Calculated properties

Formula & Space group & Case & Method & Remark & Result & observed \\
\hline
Si4GeSn3 & Cm & Sb_Ge defect, 1 out of 4 & LDA & - & DOS near E_F (about ±0.4 eV) 0.135 states/eV per atom & - \\
C15 TaV2 & - & - & PBE & - & DOS near E_F (about ±0.4 eV) 1.060 states/eV per atom & - \\
CuPtAl6 & P4/mmm & - & LDA & - & DOS near E_F (about ±0.4 eV) 0.368 states/eV per atom & - \\
HfZr2N3 & P-3m1 & - & PBEsol & - & DOS near E_F (about ±0.4 eV) 0.309 states/eV per atom; Hill-averaged shear modulus G_H 164.7 GPa; E_VRH 411.4 GPa; elastic stiffness coefficient c11 483.3 GPa; elastic stiffness coefficient c12 149.9 GPa; elastic stiffness coefficient c13 187.7 GPa & - \\
hP12-WB2 & - & V_B^0 defect (site 1 of 3), 48 atoms per supercell & r²SCAN & - & DOS near E_F (about ±0.4 eV) 0.286 states/eV per atom & - \\
TaMoS4 & P-6m2 & - & LDA & doubtful & DOS near E_F (about ±0.4 eV) 0.327 states/eV per atom & - \\
MnSn2 & I4/mcm & - & AM05 & - & DOS near E_F (about ±0.4 eV) 0.660 states/eV per atom; spin polarization around the Fermi energy -27.22 %; max. atomic spin moment m_s 2.392 μ_B & ordered moment 2.33 μB (for Mn) \\
TiWAlC & P-3m1 & - & PBEsol & - & DOS near E_F (about ±0.4 eV) 0.363 states/eV per atom & - \\
RuNi3Si8 & Cmmm & Ni_i^0 defect, 24 atoms per supercell & PBE & - & DOS near E_F (about ±0.4 eV) 0.283 states/eV per atom & - \\
fcc Ag & - & - & SCC-DFTB (tight binding) & - & DOS near E_F (about ±0.4 eV) 0.341 states/eV per atom & - \\
Zr8CN7 & Fm-3m & - & PBE & - & DOS near E_F (about ±0.4 eV) 0.319 states/eV per atom; E_mix (ref. ZrN and ZrC, both Fm-3m) -14.74 meV/atom & - \\
W2MoCrN4 & Cm & V_W^0 defect (site 2 of 2), 24 atoms per supercell & r²SCAN & - & DOS near E_F (about ±0.4 eV) 0.307 states/eV per atom; spin polarization around the Fermi energy 31.12 %; max. atomic spin moment m_s 2.151 μ_B & - \\
HfZrC2 & R-3m & neutral Hf vacancy, 28-atom cell & PBE & - & DOS near E_F (about ±0.4 eV) 0.301 states/eV per atom & - \\
HfTaNb2C4 & Cmmm & O_C defect (next to 2 Hf, 2 Nb and 2 Ta), 25% O-doped & LAK & - & DOS near E_F (about ±0.4 eV) 0.264 states/eV per atom & - \\
PdNiSi & P31m & Ge_Si defect (next to 6 Ni and 3 Pd), 1 out of 9 & rev-vdW-DF2 & - & DOS near E_F (about ±0.4 eV) 0.286 states/eV per atom & - \\
Fe & Fm-3m & - & PBEsol & doubtful & DOS near E_F (about ±0.4 eV) 1.620 states/eV per atom; Hill-averaged shear modulus G_H 196.3 GPa; E_VRH 488.8 GPa; elastic stiffness coefficient c11 478.6 GPa; elastic stiffness coefficient c12 239.1 GPa; elastic stiffness coefficient c44 273.5 GPa & Fe (Im-3m): shear modulus 81.6 GPa (293 K), Young's modulus 210 GPa (99% Fe) \\
BaSrTa2O6 & P4/mmm & Cl_O defect (site 1 of 3), 1 out of 24 & r²SCAN+D3(BJ) & - & DOS near E_F (about ±0.4 eV) 0.251 states/eV per atom & - \\
C15b HfNi5 & - & V_Ni^0 defect (16-fold site), 24 atoms per supercell & PBEsol & doubtful & DOS near E_F (about ±0.4 eV) 1.048 states/eV per atom & - \\
TiV3O8 & Cmmm & N_O defect (site 1 of 3), 1 out of 16 & PBE & - & DOS near E_F (about ±0.4 eV) 0.389 states/eV per atom; spin polarization around the Fermi energy 75.52 %; total spin magnetic moment of the cell 4.996 μ_B; max. atomic spin moment m_s 0.989 μ_B & - \\
AgAl & Pm & neutral Al-on-Ag antisite (site 3 of 4), 32-atom cell & PBEsol & - & DOS near E_F (about ±0.4 eV) 0.321 states/eV per atom & - \\
Au2InSnBi2 & R3m & As_Bi defect (site 1 of 2), 25% As-doped & PBEsol & - & DOS near E_F (about ±0.4 eV) 0.390 states/eV per atom & - \\
WMoAl10 & P312 & Cd_Al defect (site 2 of 5), 1 out of 30 & PW91 & - & DOS near E_F (about ±0.4 eV) 0.223 states/eV per atom & - \\
FePdPb4 & I422 & - & LDA & - & DOS near E_F (about ±0.4 eV) 0.758 states/eV per atom; spin polarization around the Fermi energy -40.76 %; max. atomic spin moment m_s 2.534 μ_B & - \\
Pd2GeSi & Pmn21 & - & PBE+SOC & - & DOS near E_F (about ±0.4 eV) 0.286 states/eV per atom & - \\